| formula | symmetry | system | functional | remark | result | lab value |
|---|---|---|---|---|---|---|
| MgY2NiAg | Cmmm | - | PET-OMat-S (machine-learned potential) | - | cell volume per atom 22.5 Å³/atom | - |
| ordered Sn0.5Si2Ge1.5C | Cm, monoclinic | - | PBEsol | - | formation energy per atom 0.20 eV atom⁻¹ | - |
| Ga1 N1 | - | under uniaxial strain of +0.5% in the [11-20] direction | GFN1-xTB (tight binding) | without LO-TO splitting | highest phonon wavenumber at q = 0 (without LO–TO splitting) 460 cm^-1 | unstrained Ga1 N1 (P63mc): highest zone-centre phonon 692 cm⁻¹ (300 K, inelastic x-ray scattering) |
| Sn4C3Ge | Amm2 | - | MS2 | - | density of states within about 0.2 eV of the Fermi energy 0.103 states/eV per atom | - |
| C1 Ru2 Si1 | P21, monoclinic | - | PBEsol | - | density of states within about 0.2 eV of the Fermi energy 0.334 states/eV per atom | - |
| ordered Ta0.2Nb0.8As | C2/m, monoclinic | - | optB88-vdW | - | cell volume per atom 18.8 Å³/atom | - |
| Na2 Nb1 O4 Zn1 | P-6m2, hexagonal | - | SevenNet-l3i5 (machine-learned potential) | - | GH 15.43 GPa; aggregate Young's modulus Y (VRH) 42.76 GPa; elastic constant C11 134.9 GPa; elastic constant C12 122.6 GPa; elastic constant C13 32.63 GPa; elastic constant C33 50.44 GPa | - |
| Ir2 Sr1 | Fd-3m, cubic | under uniaxial strain of -1.2% in the [111] direction | PBE | doubtful: the average over energy may be far from the value at the Fermi level itself, and can even change the other way | density of states within about 0.2 eV of the Fermi energy 1.056 states/eV per atom | - |
| O7 Si1 Sn1 Y2 | Cm, monoclinic | - | r²SCAN+rVV10 | - | cell volume per atom 14.1 Å³/atom | - |
| B3 Co4 | C2/c, monoclinic | - | PBEsol | - | cell volume per atom 8.0 Å³/atom | - |
| ordered Zr0.5Ti0.5O2 | P2/c, monoclinic | (001) in-plane biaxial strain of +1.2% | PBEsol | - | cell volume per atom 12.9 Å³/atom | - |
| Ge1 Te1 | Fm-3m, cubic | same cell size and shape as MnTe | PBEsol | - | average nearest-neighbor distance 2.789 Å; average distance from the Ge site to its 6 nearest neighbors 2.789 Å | - |
| Sr2PbNbO6 | P4/mmm | - | PBE | - | cell volume per atom 15.2 Å³/atom | - |
| chalcopyrite LiInSe2 | - | - | PET-OMat-S (machine-learned potential) | - | cell volume per atom 27.1 Å³/atom | - |
| ordered SrZr0.5Ti0.5O3 | Amm2, orthorhombic | initial space group Cm | PBE | - | density 4.993 g/cm3; average nearest-neighbor distance 2.071 Å; lattice parameter a 8.008 Å; cell length b 5.796 Å; cell length c 5.881 Å; closest interatomic contact involving titanium 1.845 Å | - |
| Ga2Al2As3Sb | Pm | - | PBEsol | - | cell volume per atom 24.2 Å³/atom | - |
| Ni1 Pd1 Si4 Ti2 | Pm, monoclinic | 4.5 GPa | PBEsol | - | density of states within about 0.2 eV of the Fermi energy 0.437 states/eV per atom | - |
| Co1 Ir1 Ni2 Si8 | R3m, rhombohedral | 6 GPa | PBE | - | cell volume per atom 13.3 Å³/atom | - |
| KLiTa2O6 | Pmm2 | +1.6% uniaxial strain along [010], other dimensions held | PBE | - | calculated bandgap 2.11 eV | - |
| As2 Ga3 Sb1 | I-4m2, tetragonal | - | PET-OMAD-S (machine-learned potential) | - | elastic constant C44 44.32 GPa; Poisson's ratio (Hill) 0.253; Vickers hardness HV from an empirical formula 5.116 GPa; isotropic aggregate VP 4.347 km s⁻¹; vt (polycrystal) 2.501 km s⁻¹; Debye temperature from elastic constants 284.5 K | - |
| MoReTe4 | P-6m2 | at 1 GPa | rVV10 | - | ΔV/V -2.580 % | - |
| Au1 Ga1 S1 Se1 | Cm, monoclinic | (001) in-plane biaxial strain of -1% | PBE+D3(BJ) | - | cell volume per atom 21.2 Å³/atom | - |
| Mo1 S2 Se2 Ta1 | P3m1, trigonal | [1-100], [11-20] shear strain component = +0.75% | PBE+D3(BJ) | - | average nearest-neighbor distance 2.474 Å; smallest first-neighbour distance of selenium 2.537 Å; maximum first-shell bond length around selenium 2.584 Å | - |
| ordered MoSe1.75Te0.25 | Cm, monoclinic | under uniaxial strain of +2% in the [001] direction | r²SCAN+D3(BJ) | - | electron band mass 0.70 mₑ | - |